tetragonal CaPdNiGa₂ in I4̄m2, P = 2.5 GPa by DFT (r2SCAN) → electronic density of states near the Fermi level (within about 0.2 eV) 0.494 states/eV per atom
VMoB in Cmcm, on the lattice of TaMoB by DFT (r2SCAN) → electronic density of states near the Fermi level (within about 0.2 eV) 0.434 states/eV per atom
orthorhombic CaAgZnSi₂ in F222, F222-type ordering by AM05 → electronic density of states near the Fermi level (within about 0.4 eV) 0.213 states/eV per atom
NiTi in P-3, +2% biaxial strain in the (0001) plane by vdW-DF-cx → electronic density of states near the Fermi level (within about 0.4 eV) 1.266 states/eV per atom
Ga2GeN in P63/mmc, at 12 GPa by DFT (LDA) → electronic density of states near the Fermi level (within about 0.2 eV) 0.317 states/eV per atom
cubic Ti₂MoCu in Fm3̄m by PET-OMat-S (machine-learned potential) → G_VRH 54.62 GPa, modulus of elasticity (Hill average) 145.5 GPa, elastic stiffness coefficient c11 209.9 GPa, elastic stiffness coefficient c12 111.7 GPa, elastic stiffness coefficient c44 58.65 GPa, isotropic Poisson ratio (VRH) 0.332
trigonal W₂Ru₇Ir in P3m1 by DFT-PBEsol → electronic density of states near the Fermi level (within about 0.2 eV) 0.833 states/eV per atom
NbIrSi in F-43m by hybrid DFT (HSE06) → V/N 17.1 Å^3/atom [observed: NbIrSi (Pnma): volume = 14.76 Å³/atom (diffraction)]
monoclinic WNb₄ in C2/m by RPA@r²SCAN → formation energy 0.00 eV per atom
monoclinic SbTeSe₄ in C2/c, (001) biaxial strain, ε = +1.5% by DFT (LDA) → electronic density of states near the Fermi level (within about 0.4 eV) 0.380 states/eV per atom
TaAg2Cu in P4/mmm by PET-OMat-S (machine-learned potential) (remark: without LO-TO splitting) → top zone-centre optical mode 186 1/cm
tetragonal RbAgHgS₂ in I4̄m2 by DFT-PBEsol → G_VRH 11.41 GPa, modulus of elasticity (Hill average) 30.50 GPa, elastic stiffness coefficient c11 70.13 GPa, elastic stiffness coefficient c12 15.86 GPa, elastic stiffness coefficient c13 18.19 GPa
trigonal HfZrTaS₆ in P3m1, P = 1 GPa by HSE06+D3(BJ) → electronic density of states near the Fermi level (within about 0.2 eV) 0.206 states/eV per atom
trigonal Ba₆NiAg in P3̄1c by DFT-PBEsol → lowest zone-center optical phonon frequency (negative if imaginary) 26.00 1/cm
monoclinic Ba₂CaTaS₆ in C2/m by DFT (r2SCAN) → formation energy -1.79 eV per atom
cubic Sr₂NiWO₆ by HSEsol → magnetic moment per atom 0.20 Bohr magnetons per atom